DFT results

compound & space group & system & functional & remark & result & lab value \\
\hline
CdBeTe$_{2}$ & I$\bar{4}$2d & - & hybrid DFT (HSE06) & - & calculated E$_{g}$ 2.67 eV & - \\
ThRh & Cmcm & (010) surface & r2SCAN+rVV10 & - & specific surface energy 1.38 J m-2 & - \\
GaAs with 1×10¹⁴ cm⁻³ Ge at +0.3% strain & - & - & effective-mass theory with HSE06 parameters and dopant level & the next with an even envelope & energy gap to the next level 13.0 meV & - \\
Cu$_{2}$ZrS$_{3}$ & C2/c & - & DFT (r2SCAN) & - & net magnetization 0.00 μB per atom & - \\
fluorite-type PbO$_{2}$ (111) surface & - & - & r2SCAN+rVV10 & - & specific surface energy 0.85 J m-2 & - \\
Sr$_{2}$Bi$_{2}$S$_{5}$ & P$\bar{3}$m1 & - & r2SCAN+rVV10 & - & calculated smallest valence-to-conduction band separation at the same k-point 1.40 eV & - \\
SnSe$_{2}$ & P$\bar{3}$c1 & - & r2SCAN+rVV10 & - & V/N 27.9 Å^3/atom & SnSe2 (P-3m1): volume = 25.74 Å³/atom (diffraction) \\
SrZnO2 & Pnma & - & DFT (r2SCAN) & - & formation enthalpy -2.32 eV per atom & - \\
CdGa$_{2}$O$_{4}$ spinel & - & - & DFT (r2SCAN) & - & V/N 11.4 Å^3/atom & - \\
Mg$_{3}$NF$_{3}$ & Pm$\bar{3}$m & - & DFT (r2SCAN) & - & D$_{calc}$ 3.21 g/cc; formation energy ΔE$_{cp}$ relative to the most competing phases -15 meV/atom; cohesive energy of the solid 4.61 eV per atom & density = 3.18 g/cm³ (cubic, X-ray density, powder X-ray diffraction) \\
SrPtP (110) surface & P2$_{1}$3 & - & DFT (r2SCAN) & - & specific surface energy 0.88 J m-2 & - \\
KAg3S2 & C2/m & element: Ag, temperature: 600, vacancies: 0 & PET-MAD, by classical dynamics & an upper limit & log10 of the Ag tracer diffusivity (or its upper bound) at 600 K in the defect-free crystal from universal MLIP molecular dynamics -8.43 cm²/s; decimal logarithm of the perfect-crystal silver-ion conductivity at 600 K (universal-potential molecular dynamics, estimate or upper limit) -3.20 S/cm & - \\
ordered Sr$_{0.2}$Ca$_{0.8}$O & I4/m & - & r2SCAN+rVV10 & - & self-trapped hole (STH) binding energy 0.38 eV; ε$_{STH}$ − ε$_{VBM}$ 1.09 eV & - \\
Lu2HgS4 & P-1 & (001) surface & r2SCAN+rVV10 & - & E$_{vac}$ − E$_{VBM}$ 6.41 eV & - \\
TaO(PO$_{4}$) & P4/n & - & hybrid DFT (HSE06) & - & calculated smallest valence-to-conduction band separation at the same k-point 5.99 eV & - \\
Br–Si$_{3}$Ge$_{1}$–Br film doped with 6×10¹² e⁻/cm² & - & - & LDA (rigid bands) & - & Stark shift of E$_{g}$ -133 meV & - \\
Ag$_{5}$Au$_{3}$Sn$_{4}$O$_{12}$ & P$\bar{6}$2m & - & DFT (r2SCAN) & - & D$_{calc}$ 8.54 g/cc; cohesive energy of the solid 3.94 eV per atom; DOS at the Fermi level 0.172 per eV per atom & - \\
NH4K3I4 & I-43m & - & r2SCAN+rVV10 & - & net magnetization 0.00 μB per atom & - \\
Ba$_{2}$AlNbO$_{6}$ & Fm$\bar{3}$m & - & DFT (r2SCAN) & - & formation enthalpy -3.24 eV per atom & - \\
Sc$_{4}$Rh$_{7}$Ge$_{6}$ & Im$\bar{3}$m & - & DFT (r2SCAN) & - & V/N 15.8 Å^3/atom & - \\
Ba$_{2}$CuNiN$_{2}$ & Pmmm & - & DFT (r2SCAN) & - & net magnetization 0.00 μB per atom & - \\
LuCuOSe & P4/nmm & - & r2SCAN+rVV10 & - & net magnetization 0.00 μB per atom & - \\
CaLaNi$_{3}$ & Aem2 & hydrogen interstitial & DFT (r2SCAN) & - & H–host binding energy for a single guest atom 0.47 eV; volume occupied by a single inserted H atom 3.2 Å3; change in the cell's net magnetic moment due to a single hydrogen interstitial 0.00 Bohr magnetons & - \\
SrBiO2I & Cmcm & - & DFT (r2SCAN) & - & net magnetization 0.00 μB per atom & - \\